{"compound": "rhombohedral CuGaSi2O6", "space_group": "R3", "method": "DFT-LDA", "conduction-band effective mass [m_e]": 0.38}
{"compound": "tetragonal Hf2RuNiBi2", "space_group": "I-42d", "method": "r2SCAN meta-GGA", "conduction-band effective mass [m_e]": 0.58}
{"compound": "Bi2O2Se", "space_group": "I4/mmm", "system": "+2.25% shear strain between [001] and [100]", "experiment": "unstrained Bi2O2Se (I4/mmm): electron mass = 0.13 m_e (in the basal plane, Shubnikov-de Haas oscillations)", "method": "vdW-DF2", "remark": "doubtful: the gap is so narrow that the bands may be inverted", "conduction-band effective mass [m_e]": 0.16}
{"compound": "Cu2ZrS3", "space_group": "P21/m", "method": "r2SCAN+D3(BJ)", "conduction-band effective mass [m_e]": 0.77}
{"compound": "triclinic BaAu2SnSeS3", "space_group": "P1", "method": "HISS", "conduction-band effective mass [m_e]": 0.35}
{"compound": "rhombohedral CaZnGe2O6", "space_group": "R-3", "method": "mBJ", "conduction-band effective mass [m_e]": 0.52}
{"compound": "monoclinic nitrogen monosulfide (NS)", "space_group": "P2_1/c", "method": "vdW-DF2", "conduction-band effective mass [m_e]": 1.41}
{"compound": "monoclinic PbRuO3", "space_group": "P2_1/m", "system": "at 4 GPa", "method": "rVV10", "remark": "doubtful: the gap is so narrow that the bands may be inverted", "conduction-band effective mass [m_e]": 2.99}
{"compound": "Na2AlCoO4", "space_group": "P2/m", "method": "DFT (PBEsol)", "conduction-band effective mass [m_e]": 0.99}
{"compound": "Sn3Si3N8", "space_group": "C2", "method": "HSE06 hybrid DFT", "conduction-band effective mass [m_e]": 0.29}
{"compound": "WOBr4", "space_group": "I4", "system": "-0.75% biaxial strain in the (001) plane", "method": "rev-vdW-DF2", "conduction-band effective mass [m_e]": 0.80}
{"compound": "triclinic Y2SnTe4", "space_group": "P-1", "system": "P-1 site ordering", "method": "r2SCAN meta-GGA", "conduction-band effective mass [m_e]": 0.51}
{"compound": "hexagonal NaCuS", "space_group": "P6_3/mmc", "method": "r2SCAN meta-GGA", "conduction-band effective mass [m_e]": 0.17}
{"compound": "orthorhombic ordered In0.125Ga0.625Al0.25P0.25As0.75", "space_group": "Fmm2", "method": "DFT (PBEsol)", "conduction-band effective mass [m_e]": 0.06}
{"compound": "triclinic ordered AuBTe0.25S0.25Se1.5", "space_group": "P1", "method": "r2SCAN meta-GGA", "conduction-band effective mass [m_e]": 0.31}
{"compound": "rhombohedral NaSbSe2", "space_group": "R-3m", "method": "DFT (PBEsol)", "conduction-band effective mass [m_e]": 0.16}
{"compound": "monoclinic indium pyrosilicate (In2Si2O7)", "space_group": "C2/m", "method": "AK13", "conduction-band effective mass [m_e]": 0.47}
{"compound": "tetragonal Ba5Bi2OSe", "space_group": "P4/mmm", "method": "SCAN", "conduction-band effective mass [m_e]": 0.22}
{"compound": "triclinic C5H6N2O5", "space_group": "P-1", "system": "under biaxial strain of -2.4% in the (001) plane", "method": "r2SCAN+D3(BJ)", "conduction-band effective mass [m_e]": 4.32}
{"compound": "MgBi4O8", "space_group": "P-1", "method": "r2SCAN+D3(BJ)", "conduction-band effective mass [m_e]": 0.62}
{"compound": "trigonal Cd2Zn4S5Te", "space_group": "P3", "system": "under biaxial strain of -4.5% in the (0001) plane", "method": "DFT (PBEsol)", "conduction-band effective mass [m_e]": 0.14}
{"compound": "15R-SiC", "space_group": "R3m", "experiment": "electron mass = 1 m_e (15R)", "method": "OFR2", "conduction-band effective mass [m_e]": 0.35}
{"compound": "monoclinic C5H8N4O4", "space_group": "Cc", "system": "at 2 GPa", "method": "DFT-LDA", "conduction-band effective mass [m_e]": 3.58}
{"compound": "trigonal CsRbPdSi2", "space_group": "P3m1", "method": "DFT (PBEsol)", "conduction-band effective mass [m_e]": 0.36}
{"compound": "monoclinic Ge2H2Cl4", "space_group": "P2_1/c", "method": "r2SCAN+rVV10", "remark": "doubtful", "conduction-band effective mass [m_e]": 1.91}
{"compound": "monoclinic C12H12S4", "space_group": "P2_1/c", "method": "HSE06+D3(BJ)", "remark": "doubtful: the cell isn't fully relaxed", "conduction-band effective mass [m_e]": 2.70}
{"compound": "monoclinic Mg2Cd3ZnO6", "space_group": "P2/m", "system": "uniaxial strain ∥ [010]: -1%", "method": "r2SCAN meta-GGA", "conduction-band effective mass [m_e]": 0.21}
{"compound": "triclinic C6H4ClN3", "space_group": "P-1", "system": "at 1 GPa", "method": "r2SCAN+rVV10", "conduction-band effective mass [m_e]": 3.20}
{"compound": "trigonal Mg2Al2Se5", "space_group": "P-3m1", "system": "applied [1-100]–[0001] shear of +1.5%", "method": "HSE06+D3", "conduction-band effective mass [m_e]": 0.20}
{"compound": "monoclinic ordered InSe0.5S0.5", "space_group": "Cm", "method": "TASK", "conduction-band effective mass [m_e]": 0.30}
{"compound": "triclinic C5H10N10O2", "space_group": "P-1", "method": "HSE06+D3", "remark": "doubtful", "conduction-band effective mass [m_e]": 5.87}
{"compound": "monoclinic C13H10N4O5", "space_group": "C2", "system": "at 1 GPa", "method": "rVV10", "remark": "doubtful", "conduction-band effective mass [m_e]": 3.12}